| formula | symmetry | case | method | formation energy per atom [eV per atom] | measured |
|---|---|---|---|---|---|
| BaGdZn2Ge2 | P63/mmc | - | DFT-r2SCAN | -0.66 | - |
| PdAu3 | I4/mmm | - | DFT-r2SCAN | -0.09 | PdAu3 (alloy, Fm-3m): formation enthalpy = -32 kJ/mol (298 K, direct reaction calorimetry) |
| Rb2Ba2O3 | C2/m, no. 12 | - | DFT-r2SCAN | -2.00 | - |
| AlRu2O6 | P321, no. 150 | - | DFT-r2SCAN | -1.70 | - |
| Ti4Co4Ge7 | I4/mmm, no. 139 | - | DFT-r2SCAN | -0.44 | - |
| NaScTe2 | R-3m, no. 166 | - | DFT-r2SCAN | -1.42 | - |
| B2 ZrCo | Pm-3m | no spin | DFT-r2SCAN | -0.12 | ZrCo (Pm-3m): formation enthalpy = -71.6 kJ/mol (298 K, direct synthesis calorimetry) |
| Ru2Si | Pnma, no. 62 | - | DFT-r2SCAN | -0.40 | - |
| ZrCo2Si2 | I4/mmm, no. 139 | - | revTPSS | -0.89 | - |
| EuTi2Bi2O | P4/mmm, no. 123 | - | DFT-r2SCAN | -1.34 | - |
| wurtzite magnesium selenide | - | - | DFT-r2SCAN | -1.47 | MgSe (NaCl type (B1), Fm-3m): formation enthalpy = -272 kJ/mol (298 K) |
| Sr3Ta4O12 | Im-3, no. 204 | - | DFT-r2SCAN | -3.23 | - |
| Sc12Co6Ga | Im-3, no. 204 | - | DFT-r2SCAN | -0.22 | - |
| CaSbO2I | P21/m, no. 11 | - | r2SCAN+rVV10 | -2.04 | - |
| Pd3Au2Bi | P-3m1, no. 164 | - | DFT-r2SCAN | -0.17 | - |
| La3RhPd | R3, no. 146 | - | DFT-r2SCAN | -0.68 | - |
| Mn5Ga3 | Cmmm, no. 65 | - | DFT-r2SCAN | -0.18 | - |
| LuAs3O9 | Cc, no. 9 | - | r2SCAN+rVV10 | -1.81 | - |
| SrPd2Ge2 | I4/mmm, no. 139 | - | DFT-r2SCAN | -0.73 | - |
| NiAs-type IrSn | - | - | DFT-r2SCAN | -0.25 | - |
| VSi2O6 | C2/c, no. 15 | - | r2SCAN+U | -2.84 | - |
| Hg2Mo2O7 | P-1 | - | DFT-r2SCAN | -1.64 | - |
| TiRhAs | Pnma, no. 62 | - | r2SCAN+rVV10 | -0.99 | - |
| β-nickel pyrophosphate | - | - | r2SCAN+U | -2.09 | - |
| LiIr3 | Imm2, no. 44 | - | DFT-r2SCAN | -0.20 | - |
| Cu5FeO8 | F-43m, no. 216 | - | r2SCAN+U | -0.80 | - |
| Ba2LaReO6 | Fm-3m | - | DFT-r2SCAN | -2.81 | - |
| tellurobismuthite (bismuth telluride) | - | no spin | r2SCAN+rVV10 | -0.27 | Bi2Te3 (R-3m): formation enthalpy = -77.4 kJ/mol, or -0.16 eV/atom (298 K) |
| Au2Bi | Fd-3m | - | r2SCAN+D4 | 0.01 | - |
| V4SiTe4Se4 | F-43m, no. 216 | - | DFT-r2SCAN | -0.68 | - |
| defect chalcopyrite cadmium gallium selenide | I-4, no. 82 | - | DFT-r2SCAN | -0.75 | - |
| β-magnesium sulfate | - | - | DFT-r2SCAN | -2.12 | formation enthalpy = -1290 kJ/mol (powder, 298.15 K, HCl solution calorimetry by Ko and Daut) |